First-principles data

At the DFT (PBE) level, ScSn2BiO6 in Imm2 (-4.5% biaxial strain in the (001) plane) shows a calculated band gap Eg of 0.37 eV.
According to PBE+D3(BJ), Si2Bi2O in I4/mmm (at 1 GPa) has a calculated band gap Eg of 0.00 eV.
At the PBE+D3(BJ) level, SrIBr in P4/nmm (pressurized to 1 GPa) shows a calculated band gap Eg of 3.06 eV. Experiment gives SrIBr (Pnma) at ambient pressure an optical gap of 5.7 eV (78 K).
According to DFT (PBEsol), CaPbSn2O6 in P4/mmm has a calculated band gap Eg of 1.56 eV.
At the DFT (r2SCAN) level, SnMoO5 in Amm2 shows a calculated band gap Eg of 0.00 eV.
According to DFT (PBEsol), molybdenum indium selenide (Mo4InSe8) in F-43m (+3% axial strain along [110] at fixed cross-section) (remark: doubtful: the gap is so narrow that the bands may be crossed or inverted) has a calculated band gap Eg of 0.07 eV.
At the DFT (PBEsol) level, AlCNi3 in Pm-3m shows a calculated band gap Eg of 0.00 eV.
At the DFT (PBEsol) level, ScIn3N4 in Cm shows a calculated band gap Eg of 0.72 eV.
At the DFT (PBEsol) level, ordered Si2.75Ge0.25N4 in P1 (-1% [001] uniaxial strain) shows a calculated band gap Eg of 4.35 eV.
At the HSE06@PBE level, rutile SnO2 ((001) biaxial strain, ε = +2%) shows a calculated band gap Eg of 2.17 eV. Measurements on unstrained SnO2 (rutile, P42/mnm) find a band gap of 3.7 eV (0 K).
According to DFT (PBE), vanadium niobium sulfide (VNbS4) in Cmmm ((001) biaxial strain, ε = +2%) has a calculated band gap Eg of 0.00 eV.
According to DFT (PBE), Al5B2P7 in Imm2 ((001) biaxial strain, ε = -1.5%) has a calculated band gap Eg of 0.82 eV.
At the DFT (PBEsol) level, the Cu-Pb compound Cu3Pb in P-6m2 shows a calculated band gap Eg of 0.00 eV.
According to r2SCANh, indium scandium oxide (InScO3) in P63/mmc (in the unit cell of InAlO3) has a calculated band gap Eg of 4.68 eV.
At the HSE03 level, Sr2MgTeO6 in P4/mmm (pressurized to 4 GPa) shows a calculated band gap Eg of 0.22 eV.
At the HSE06@PBE level, Ge8SSe3Te4 in Pm (+0.8% [010] uniaxial strain) shows a calculated band gap Eg of 0.72 eV.
According to HSE06@PBE, ordered CdSe0.25Te0.75 in Cm ((100) biaxial strain, ε = -2.4%) has a calculated band gap Eg of 1.08 eV.
According to DFT (PBEsol), ordered Sn1.5Ge0.5C in P63mc ((11-20) biaxial strain, ε = -1.5%) has a calculated band gap Eg of 0.00 eV.
At the DFT (PBE) level, nickel gallium antimonide (Ni2GaSb) in Pmn21 (+3.6% biaxial strain parallel to (001), zero out-of-plane strain) shows a calculated band gap Eg of 0.00 eV.
At the DFT (PBEsol) level, MoP in P63/mmc (started as P63mc) shows a calculated band gap Eg of 0.00 eV. As measured, MoP (P-6m2) has a band gap of 0 eV (a metal, no gap).
According to DFT (PBE), the Ta-Nb-Ru compound TaNb2Ru9 in P4/mmm has a calculated band gap Eg of 0.00 eV.
At the DFT (PBEsol) level, TaSi4C3Ge2 in P3m1 shows a calculated band gap Eg of 0.00 eV.
At the PBEsol+D3(BJ) level, zinc oxide (ZnO) in P63/mmc shows a calculated band gap Eg of 0.64 eV. Experiment gives ZnO (wurtzite, P63mc) a band gap of 3.37 eV.
According to HSE06@PBE, chalcopyrite In0.5Ga0.5P in I-42d ((001) biaxial strain, ε = +1.5%) has a calculated band gap Eg of 1.73 eV. As measured, unstrained In0.5Ga0.5P (alloy, F-43m) has a band gap of 1.9 eV (295 K).
According to HSE03, GeSi2O6 in C2 (+2.4% [100] uniaxial strain) has a calculated band gap Eg of 6.33 eV.
According to DFT (PBEsol), lithium strontium gallium phosphide (LiSrGaP2) in I-4m2 has a calculated band gap Eg of 0.66 eV.
At the HSE06@PBE level, ordered Sn0.25Si0.75O2 in C2/m ((010) biaxial strain, ε = -2%) shows a calculated band gap Eg of 5.73 eV.
According to DFT (PBEsol), the Co-Fe-Al compound Co2FeAl in Cmmm (Cmmm chemical order, 67% hetero-pairs) has a calculated band gap Eg of 0.00 eV.
At the HSE06@PBE level, strontium molybdenum oxide (Sr3Mo2O9) in R-3c (pressurized to 6 GPa) shows a calculated band gap Eg of 4.52 eV.
According to PBE+rVV10L, the Sc-Co compound ScCo2 in Fd-3m has a calculated band gap Eg of 0.00 eV. Experiment gives it a band gap of 0 eV (MgCu2 type, a metal, no gap).
According to HSE06@PBE, vacancy-ordered double perovskite SnCs2Cl6 (+1.6% [001] uniaxial strain) has a calculated band gap Eg of 3.96 eV. In the lab, unstrained SnCs2Cl6 (Fm-3m) shows an optical gap of 4.53 eV (powder, diffuse reflectance).
At the DFT (PBEsol) level, the Mn-Pt-Ni compound Mn9PtNi2 in P4/mmm (remark: not the ground state) shows a calculated band gap Eg of 0.00 eV.